Compound; Space group; Theory; Volume [Å³/atom]; measured
Cu2F8PbTl; I-4; r²SCAN; 14.0; -
YSc3Al8; R3m; r²SCAN; 18.6; -
As3GeLa8Se4; R-3m; r2SCAN+rVV10; 29.0; -
CrFe2Pd6; Fmmm; r²SCAN; 14.3; -
Cl6CoCsTl; C2; r2SCAN+U+rVV10; 31.8; -
MnPdZr4; P4/mcc; r²SCAN; 20.1; -
Cu2Ni3Rh; C2/c; r²SCAN; 11.5; -
Cr(C3H6O)2(SCN)2; P-1; r2SCAN+rVV10; 11.2; volume = 11.87 Å³/atom (121 K, diffraction)